We ran PBE0@PBE on K3NaS2O8 (P-3m1) (at 5 GPa) and found that its theoretical minimum direct energy gap is 8.976 eV.
We ran MACE-MPA-0 (machine-learned potential) on hexagonal Mo1 N2 Zr1 (P63/mmc) (at 4 gigapascals) and found that its volume is 11 A^3/atom.
We ran DFT (LDA) on rock-salt SnTe (Fm-3m) (+2.4% uniaxial strain along [110]) and found that its strain energy per atom is 2.549 meV/atom and its applied uniaxial stress (σ > 0 for tension) is 1.157 GPa.
We ran HSE06@PBE on orthorhombic F5 I1 Pb3 (Cmc21) (shear strain of +1.2% between the [010] and [100] directions) and found that its theoretical minimum direct energy gap is 4.377 eV.
We ran MEAM (force field) on trigonal Co1 Mn1 Ni1 (P3m1) and found that its K0 is 182 GPa.
We ran PET-MAD-S 1.6 (machine-learned potential) on hexagonal Pb1 Se2 Ta1 (P-6m2) (-3% strain along the [11-20] axis, no transverse cell relaxation) and found that its strain energy per atom is 7.827 meV/atom and its applied uniaxial stress (σ > 0 for tension) is -3.478 GPa.
When trigonal Cd1 Hg1 S4 Zn2 (P3m1) is calculated with MACE-MPA-0 (machine-learned potential), the elastic stiffness coefficient c44 is 17.88 GPa, the ν (Hill average) is 0.333, the polycrystalline longitudinal sound velocity is 4.080 km s⁻¹, the aggregate shear-wave velocity VS is 2.043 km s⁻¹ and the elastic Debye temperature θD is 238.9 K.
We ran MS2 on orthorhombic Ba3 Mg2 Sb10 Zr3 (Amm2) and found that its theoretical E_gap is 0.0 eV.
When titanium(IV) oxide (anatase) is calculated with PBE+D3(BJ), the volume is 11 A^3/atom. As measured, it has a volume of 11.35 Å³/atom (298 K, diffraction).
When rhombohedral Ag1 Br2 Cu1 (R3m) (-3% [0001] uniaxial strain) is calculated with GFN1-xTB (tight binding), the strain energy per atom is 2.788 meV/atom and the applied uniaxial stress (σ > 0 for tension) is -1.042 GPa.
We ran HSEsol on cubic Bi1 K1 O6 Ti2 (Fm-3m) and found that its theoretical E_gap is 2.8 eV. When K0.5Bi0.5TiO3 (alloy, P4mm) is measured, the optical gap is 3.01 eV (ceramic, direct-gap Tauc plot, UV-visible Tauc plot).
When Co3NiGe4 (R3) is calculated with rSCAN (remark: doubtful: it includes the strain energy of another functional's geometry), the E_form is -0.1 eV/atom.
We ran DFT-PBEsol on Hf2TiNiSi8 (Pm) (+1.5% biaxial strain in the (001) plane) and found that its volume is 15 A^3/atom.
When tetragonal B1 In1 Sb2 (P-4m2) (biaxial ε∥ = +2%, (100) plane) is calculated with PBE+D4, the volume is 26 A^3/atom.
We ran MS2 on rhombohedral silver orthothioarsenite (R3c) and found that its direction-averaged hole mass mh (harmonic mean) is 0.563 m_e.
We ran PBE+D3(BJ) on SbScSeTe2 (R3m) (remark: doubtful) and found that its density of states within about 0.2 eV of the Fermi energy is 0.022 states/eV per atom.
We ran DFT (r2SCAN) on trigonal Cu3 Ti2 W1 (P3m1) (at 15 gigapascals) and found that its density of states within about 0.2 eV of the Fermi energy is 0.930 states/eV per atom.
When a sheet of S1 Se5 Sn2 Zr1 is calculated with rev-vdW-DF2 (remark: doubtful), the CBM depth below vacuum is 5.9 eV.
When hexagonal Al1 N2 Sc1 (P-6m2) is calculated with PET-OMat-S (machine-learned potential), the E_form is -1.4 eV/atom.
When orthorhombic Co1 Nb2 Ni1 (Pmmm) (in the Mo2CoNi lattice) is calculated with DFT (r2SCAN), the density of states within about 0.2 eV of the Fermi energy is 0.864 states/eV per atom and the mean carrier speed at the Fermi energy is 4.270 10⁵ m/s.
When hexagonal Cd3 In3 Y2 (P-6m2) is calculated with DFT-PBEsol, the E_form is -0.1 eV/atom.
When monoclinic S4 Si1 Sn1 (P2) is calculated with PBE+D3 (remark: doubtful), the direction-averaged hole mass mh (harmonic mean) is 1.599 m_e.
When orthorhombic TiNiSi is calculated with WC, the E_form is -0.9 eV/atom.
When monoclinic S5 Se3 W4 (Pm) (ε_biax = +3% in the (001) plane, all other strains zero) is calculated with r2SCAN+D3(BJ), the theoretical minimum direct energy gap is 1.236 eV.